When beta-KSiH3 [Pnma] is calculated with r²SCAN, the volume per atom is 15.8 A^3/atom. Experimentally, KSiH3 (Pnma) has a volume of 16.26 Å³/atom (diffraction).
We ran r²SCAN on CaSi3F [P-3m1] and found that its volume per atom is 18.9 A^3/atom.
We ran r2SCAN+rVV10 on InSbTe3 [P21/m] and found that its volume per atom is 32.2 A^3/atom.
We ran r²SCAN on Li6Mg2GeS6 [R-3] and found that its volume per atom is 16.6 A^3/atom.